## MgMnNb₆ (space group Pm-3), ε_[111] = -0.8%, uniaxial
DFT-r2SCAN results
energy difference ΔE with respect to the unstrained lattice: 0.242 meV atom⁻¹
uniaxial stress (tension positive): -0.594 GPa

## fluorite-type AuGa₂
DFT-PBEsol results
average volume per atom: 19 A^3/atom
observed: volume = 18.57 Å³/atom (diffraction)

## Co₃GaMg₂ (space group R-3m)
DFT-PBEsol results
remark: without LO-TO splitting
top zone-centre optical mode: 345 cm⁻¹

## AlTiZn (space group P6₃/mmc), ε = +2% along [1-100], all other strain components zero
MS1 results
calculated bandgap: 0.0 eV

## NbS₃Te₃W₂ (space group Cm), -1.2% biaxial strain parallel to (100)
HSE06+D3(BJ) results
calculated bandgap: 0.0 eV

## HfNbSe₂Te₂ (space group C2/m)
DFT-HSE06 results
density of states within about 0.2 eV of the Fermi energy: 0.335 states/eV per atom

## GeNb₇ (space group I4/mmm), ε_[110] = -1.5%, uniaxial
PET-OMat-S (machine-learned potential) results
energy difference ΔE with respect to the unstrained lattice: 1.104 meV atom⁻¹
uniaxial stress (tension positive): -1.333 GPa

## Li₃O₄Ta (space group Pmn2₁), at p = 7.5 GPa
DFT-r2SCAN results
average volume per atom: 10 A^3/atom
observed: Li3O4Ta (C2/c) at ambient pressure: volume = 9.43 Å³/atom (293 K, diffraction)

## H₁₀N₂Pb₅Te₂ (space group C2/c), at p = 6 GPa
DFT-HSE06 results
calculated Eg (direct): 1.778 eV

## HgNa₄P₂ (space group R-3m)
PBEsol+D3(BJ) results
harmonic average of the effective mass of holes over crystal directions: 0.731 m_0

## CoRh₇ (space group I4/mmm)
DFT-r2SCAN results
bulk modulus: 266 GPa

## CuScSeTe (space group R3m), ε_[11-20] = -3%, uniaxial
DFT-HSE06 results
calculated bandgap: 0.5 eV

## AuBr₆Ta (space group R-3)
PET-OMAD-S+D3(BJ) (machine-learned potential) results
average volume per atom: 26 A^3/atom

## Bi₄CsTe₆ (space group C2/m), +2% biaxial strain parallel to (100)
DFT-PBEsol results
calculated Eg (direct): 0.388 eV
observed: unstrained Bi4CsTe6 (C2/m): band gap = 0.08 eV (approximate)

## CuMoO₄-III (space group P-1)
DFT-HSE06 results
remark: not the ground state
magnetic moment: 0.2 μB per atom

## Ag₂BaCuF₈ (space group I-4), at p = 5 GPa
DFT-PBEsol results
density of states within about 0.4 eV of the Fermi energy: 0.287 states/eV per atom
electron spin polarization in an energy window around EF: 30.96 %
maximum local spin moment: 0.511 μB

## BiCsInNa (space group R3m)
DFT (LDA) results
harmonic average of the effective mass of holes over crystal directions: 0.338 m_0

## WAs2 (space group C2/m), -1.2% biaxial strain in the (100) plane
DFT (LDA) results
density of states within about 0.2 eV of the Fermi energy: 0.388 states/eV per atom
energy difference ΔE with respect to the unstrained lattice: 4.755 meV atom⁻¹
average in-plane normal stress (+ tensile, − compressive): -3.868 GPa

## M'-LuO₄Ta, -2% biaxial strain parallel to (100)
DFT-r2SCAN results
electron effective mass m*: 1.93 m_0

## LaRhIn4Si2 (space group P4/mmm)
DFT-HSE06 results
remark: without LO-TO splitting
top zone-centre optical mode: 485 cm⁻¹

## F₄O₂Rb₂Te (space group I4/m), ε = -2.25% along [100], all other strain components zero
DFT-PBEsol results
power reflection coefficient at 589 nm: 5.723 %
index of refraction n for 589 nm light: 1.629
optical constant k at λ = 589 nm: 0.000
index of refraction n for 193 nm light: 1.499
optical constant k at λ = 193 nm: 0.173

## Cd₃MgPo₄ (space group P-43m)
DFT-r2SCAN results
harmonic average of the effective mass of holes over crystal directions: 0.081 m_0

## Ni₅Ru (space group Amm2), +2.4% biaxial strain parallel to (010)
DFT-r2SCAN results
remark: doubtful
average volume per atom: 12 A^3/atom

## Al₄InN₇Sc₂ (space group R3m), +1% biaxial strain parallel to (0001)
DFT-r2SCAN results
lattice parameter along the a axis: 3.275 Å
c-axis length: 56.33 Å
D_calc: 3.910 g/cc
mean NN distance: 1.946 Å
shortest Sc–neighbor distance in the first coordination shell: 2.053 Å
longest Sc bond length in the first coordination shell: 2.137 Å